lanthanum niobate (P2_1/c, monoclinic) by SevenNet-0 (machine-learned potential) -> volume 15 Å³ per atom; vs measured: LaNbO4 (C2/c): volume = 13.85 Å³/atom (diffraction)
Ga2Al2SnO8 (C2/m, monoclinic), +3% strain applied along the [001] axis by PET-OMAD-S (machine-learned potential) -> volume 11 Å³ per atom